Q: What does DFT-r2SCAN give for CuNi2O2(BO3) (space group P2/m)?
A: The calculated band gap is 0.00 eV.

Task: estimate the vdW-DF3-opt2 result for ReTeS (space group F-43m).
Answer: V/N 21.4 Å³ per atom
In experiments on it, the volume is 21.19 Å³/atom (diffraction).